{"formula": "YInS3", "sg": "Cm", "xc": "LDA", "calculated band gap Eg [eV]": 0.77}
{"formula": "Y2AlGaO6", "sg": "P2_1/c", "xc": "HSE06", "calculated band gap Eg [eV]": 6.92}
{"formula": "Ga2AlAsBi2", "sg": "P3m1", "case": "lattice fixed to that of Ga2AlAsSb2", "xc": "r2SCAN", "calculated band gap Eg [eV]": 0.00}
{"formula": "MgIn2HfO6", "sg": "R3", "xc": "HSE06", "calculated band gap Eg [eV]": 4.18}
{"formula": "Ti2TaZrN4", "sg": "I4/mmm", "xc": "HISS+SOC", "calculated band gap Eg [eV]": 0.00}
{"formula": "Nb2FePtSn2", "sg": "I-42d", "case": "-3% (100) biaxial strain", "xc": "r²SCANh", "calculated band gap Eg [eV]": 1.05}
{"formula": "Ag2HgGeS4", "sg": "I-42m", "xc": "evGW0@r²SCAN", "calculated band gap Eg [eV]": 1.20}
{"formula": "HfNb2C2", "sg": "R-3m", "xc": "HSE06", "calculated band gap Eg [eV]": 0.00}
{"formula": "Ba2Sr3LaCa6", "sg": "I4mm", "xc": "r2SCAN", "calculated band gap Eg [eV]": 0.00}
{"formula": "LuTi2Ga4", "sg": "I4/mmm", "case": "+3.6% uniaxial strain along [001], other dimensions held", "xc": "HSE12+SOC", "calculated band gap Eg [eV]": 0.00}
{"formula": "TaTe2", "sg": "P6_3/mmc", "case": "lattice fixed to that of VTe2", "experimental value": "unstrained TaTe2 (C2/m): band gap = 0 eV (metallic, no gap)", "xc": "SCAN", "calculated band gap Eg [eV]": 0.00}
{"formula": "HgS", "sg": "P4_2/mnm", "experimental value": "HgS (α (trigonal)): band gap = 2.0 eV", "xc": "PBEsol+D3", "remark": "doubtful: so small a gap may close between the k-points", "calculated band gap Eg [eV]": 0.02}
{"formula": "RuTiAl", "sg": "I4mm", "case": "under +6.75% shear between [110] and [001]", "xc": "PBEsol+SOC", "calculated band gap Eg [eV]": 0.00}
{"formula": "ordered YTe0.5S0.5", "sg": "P6_3/mmc", "xc": "HSE06", "calculated band gap Eg [eV]": 0.00}
{"formula": "BeCu2SnSe3S", "sg": "P1", "xc": "GW (G₀W₀@r²SCAN)", "calculated band gap Eg [eV]": 0.96}
{"formula": "ScAl4As5", "sg": "I-4", "case": "lattice fixed to that of GaAl4As5", "xc": "revTPSS", "calculated band gap Eg [eV]": 1.60}
{"formula": "HfAl2Mn3", "sg": "P4/mmm", "case": "under +1.8% shear between [100] and [001]", "xc": "TASK", "calculated band gap Eg [eV]": 0.00}
{"formula": "Rb2CaCl2Br2", "sg": "I4/mmm", "xc": "HSE06", "calculated band gap Eg [eV]": 5.65}
{"formula": "LaAuZn2Ga", "sg": "F222", "xc": "HSE06", "calculated band gap Eg [eV]": 0.00}
{"formula": "Ca2TeCl2", "sg": "P-3m1", "xc": "HSE06", "calculated band gap Eg [eV]": 3.61}
{"formula": "CuAuSn", "sg": "I4mm", "xc": "HSE06", "calculated band gap Eg [eV]": 0.00}
{"formula": "TiPt2Se5Te", "sg": "Cm", "case": "at 1.5 GPa", "xc": "r²SCAN+D3(BJ)", "calculated band gap Eg [eV]": 0.00}
{"formula": "ZnSnF6", "sg": "R-3", "xc": "HSE06", "calculated band gap Eg [eV]": 6.27}
{"formula": "In2HfBr2I4", "sg": "C2/m", "xc": "AM05", "calculated band gap Eg [eV]": 1.99}